Calculated properties

1. Lu2ZnSb (space group Amm2): r²SCAN average volume per atom 23.5 A^3/atom
2. WAl2Cu (space group P4/mmm, #123): PBEsol (ρλ)_avg over directions 8.323 10⁻¹⁶ Ω m², in-plane ρ0 × λ (⊥ c) 8.041 10⁻¹⁶ Ω m², c-axis resistivity scaling figure of merit (ρ0λ) 8.950 10⁻¹⁶ Ω m², Poisson's ratio (Hill) 0.342, longitudinal wave velocity of the polycrystalline aggregate 5.219 km/s, polycrystalline shear wave velocity 2.558 km/s
3. Cs2NaSbBr6 (space group Fm-3m, #225): MS-B86bl average volume per atom 40.4 A^3/atom
4. CuGeTe (space group Pmn2_1, #31): HISS+SOC electronic DOS in a window of about ±0.2 eV centered on the Fermi energy 0.347 states/eV per atom
5. K2CdF6 (space group Fm-3m, #225), lattice parameters set to Rb2CdF6 values: r²SCAN (remark: without LO-TO splitting) highest phonon wavenumber at q = 0 (without LO–TO splitting) 472 cm^-1
6. Hf2CCd (space group R3m): r²SCAN mass density 11.36 g/cm^3, ⟨dNN⟩ 2.482 Å, unit-cell parameter a 3.276 Å, lattice parameter c 22.70 Å, average distance from the Cd site to its 13 nearest neighbors 3.270 Å
7. Ba2CoO3 (space group Immm, #71): PBEsol average volume per atom 16.1 A^3/atom
8. Sn3S4Se2 (space group C2/m), -4.5% uniaxial strain along [010]: PET-MAD-S 1.6+D3(BJ) (machine-learned potential) lowest Γ-point phonon frequency excluding acoustic modes (imaginary reported as negative) 55.21 cm^-1
9. TiMoN (space group P4/mmm, #123): PET-OMat-S (machine-learned potential) C44 76.38 GPa, Poisson's ratio (Hill) 0.348, longitudinal wave velocity of the polycrystalline aggregate 7.005 km/s, polycrystalline shear wave velocity 3.378 km/s, Debye temperature from elastic constants 492.4 K
10. GaBNAs (space group P-6m2), at 2 GPa: r2SCAN+D3(BJ) (remark: doubtful: two programs disagree under rev-vdW-DF2) lattice parameter c 6.548 Å
11. ordered Cs0.5Rb0.5Au (space group P4/mmm, #123): r²SCAN calculated bandgap 0.90 eV
12. KLi2AsS4 (space group I-42m, #121): r²SCAN average volume per atom 22.4 A^3/atom
13. KLiSe (space group P4/nmm, #129), under 3 GPa: PBEsol unit-cell parameter a 4.329 Å, lattice parameter c 6.948 Å, mass density 3.189 g/cm^3, ⟨dNN⟩ 2.775 Å, shortest Se–X distance (X in the first shell) 2.555 Å, longest Se bond length in the first coordination shell 2.555 Å [measured: KLiSe (P4/nmm) at ambient pressure: a = 4.517, c = 7.241 Å (diffraction)]
14. Ba2LuBiO6 (space group R-3): PBEsol mean clamped-ion dielectric constant 5.218, zero-frequency electronic refractive index (directional average) 2.284, signed birefringence (nε − nω) -0.019
15. ordered ZrTa0.5Nb0.5Ge (space group P-4m2, #115): HSE06 C33 339.3 GPa, C44 93.97 GPa, Poisson's ratio (Hill) 0.294
16. CaCuMnGe2 (space group I-4m2, #119): PBEsol+SOC magnetic moment 0.68 μ_B/atom